When a two-dimensional structure of GeSSe (lattice fixed to that of PtSSe) is calculated with GGA-PBE, the nearest-neighbor distance averaged over all atoms is 2.502 angstrom, the thickness excluding van der Waals radii is 2.998 angstrom and the mean distance d<sub>avg</sub> of the 6 nearest atoms from the Ge site is 2.547 angstrom.

When ordered Sn<sub>0.25</sub>Ge<sub>0.75</sub>Te [C2/m, #12] is calculated with AM05, the enthalpy of formation is -0.1 eV per atom.

We ran MACE-MPA-0 (machine-learned potential) on Ti<sub>4</sub>FeIr<sub>2</sub>Ni [R-3m, #166] (remark: without LO-TO splitting) and found that its maximum zone-center phonon frequency (no LO-TO splitting) is 260 1/cm.

We ran GGA-PBE on TiYAl2O6 [P4/mmm] (at 20 GPa) and found that its volume per atom is 9 Å^3/atom.

When YMn₄Ga₈ [I4/mmm] is calculated with GGA-PBE, the total magnetic moment per atom is 0.7 μB per atom.

We ran r2SCAN meta-GGA on a two-dimensional structure of SnSeTe (biaxially strained in plane by +2.4%) and found that its average in-plane stress (tensile positive) is 1.582 N/m.

When BaHf<sub>3</sub>O<sub>6</sub> [P4/mmm, #123] is calculated with GGA-PBEsol, the electronic DOS in a window of about ±0.2 eV centered on the Fermi energy is 0.528 states/eV per atom.

We ran PET-OMat-S (machine-learned potential) on KMgSb [P4/nmm, #129] and found that its volume per atom is 33 Å^3/atom. In the lab, it shows a volume of 31.65 Å³/atom (diffraction).